crystal; space group; case; functional; remark; result; measured
ordered Cd0.5Hg0.5S; Cm; +1% uniaxial strain along [100], other dimensions held; AM05; -; electron effective mass m* 0.06 m0; -
LaCuOSe; P4/nmm; -; GW (G0W0@PBE); -; calculated lowest direct bandgap 2.487 eV; band gap 2.8 eV (ZrCuSiAs type)
Cr3GaO; Pm-3m; -; vdW-DF-cx; -; cell volume per atom 11.0 Å3/atom; -
cubic PbTiO3; Pm-3m; -; PBEsol; doubtful; electron effective mass m* 0.68 m0; -
hafnium zirconium niobium nitride (HfZrNbN3); I4mm; +3% biaxial strain in the (001) plane; PBE; -; cell volume per atom 12.1 Å3/atom; -
ordered Hf0.5Zr0.5Se2; -; 2D sheet; PBEsol; -; directionally averaged hole effective mass (harmonic mean) 0.160 m0; -
hafnium platinum selenide (HfPtSe4); P2/m; +2% biaxial strain in the (100) plane; HSE06; -; calculated lowest direct bandgap 1.127 eV; -
Pd2Te2SeS; Pm; -; PET-MAD-S 1.6 (machine-learned potential); -; E_f -0.31 eV/atom; -
yttrium scandium phosphide (YScP2); P4/mmm; -; MACE-MPA-0 (machine-learned potential); -; "shear modulus (VRH average) 64.69 GPa; E_VRH 158.2 GPa; C11 178.5 GPa; C12 71.32 GPa; C13 33.82 GPa; C33 221.0 GPa"; -
ordered Sn0.25Ge0.75S; Pm; -; rev-vdW-DF2; -; "cell length a 4.309 angstrom; cell parameter along the b axis 3.765 angstrom; lattice constant c 10.78 angstrom; calculated density 4.415 g/cc; mean nearest-neighbour (NN) spacing 2.481 angstrom; interaxial angle β in the conventional cell 90.18 °"; -
Hf-Au-Al compound Hf2Au3Al3; Amm2; -; LAK; doubtful: it includes the strain energy of another functional's geometry; E_f -0.34 eV/atom; -
CoFe; Pm-3m; -; PBEsol; -; K0 217 GPa; bulk modulus 188 GPa (300 K)